Simulation summary

According to r²SCAN, Mn₂LaBa₃O₈ (Amm2) has a maximum local spin moment of 3.420 Bohr magnetons.
According to PBEsol+U, MnNaAsO₄ (Pnma) (remark: not the ground state) has a maximum local spin moment of 4.656 Bohr magnetons.
At the PBE+U level, Eu₂LiGe₂ (P4/mbm) shows a maximum local spin moment of 6.750 Bohr magnetons.
According to PBEsol, clinopyroxene CoCaSi₂O₆ has a maximum local spin moment of 2.604 Bohr magnetons. Experiment gives it an ordered moment of 3.3 μB (for Co, neutron powder diffraction).
At the HSE06 level, M'-type gadolinium orthotantalate shows a maximum local spin moment of 6.843 Bohr magnetons.
According to PBEsol, TiNiLa₂O₆ (Fm-3m) has a maximum local spin moment of 1.504 Bohr magnetons. In experiments on TiNiLa2O6 (P21/c), the ordered moment is 2.05 μB (for Ni, 1.5 K, neutron powder diffraction).
At the rev-vdW-DF2 level, manganous iodide (P-3m1) (under 8 GPa pressure) (remark: not the ground state) shows a maximum local spin moment of 4.252 Bohr magnetons. When MnI2 (trigonal, P-3m1) at ambient pressure is measured, the ordered moment is 4.6 μB (for Mn, 1.3 K).
At the WC level, spinel cadmium selenochromite (Fd-3m) shows a maximum local spin moment of 3.168 Bohr magnetons.
According to PBE+U, Fe₂Rb₂Si₂O₇ (P-31m) has a maximum local spin moment of 3.780 Bohr magnetons.
According to HSE06, cubic monostrontium ruthenate (under 5 GPa pressure) has a maximum local spin moment of 1.117 Bohr magnetons. In the lab, SrRuO3 (Pnma) at ambient pressure shows an ordered moment of 1.4 μB (for Ru, neutron powder diffraction).
At the optB88-vdW level, VBrCl (Cm) (+1% strain along [100], no Poisson relaxation) shows a maximum local spin moment of 2.738 Bohr magnetons.
According to PBE, calcium manganese oxide (Pnma) (ferromagnetic (110) planes stacked antiferromagnetically) has a maximum local spin moment of 2.559 Bohr magnetons and a total energy relative to the ferromagnetically initialized calculation of -52.90 meV per Mn atom. Measurements on CaMnO3 (orthorhombic perovskite, Pnma) find an ordered moment of 2.75 μB (for Mn).
According to r²SCAN, GaEuO₃ (C2/m) has a maximum local spin moment of 5.954 Bohr magnetons.
According to revTPSS, FeSiO3 (C2/c) (spins ferromagnetic) has a maximum local spin moment of 3.562 Bohr magnetons.
At the PBEsol level, BaFe2P2Cl2 (C2/m) shows a maximum local spin moment of 1.329 Bohr magnetons.
At the PBE level, Mn₁₄Sr₅B₆C₄ (Fmmm) shows a maximum local spin moment of 2.140 Bohr magnetons.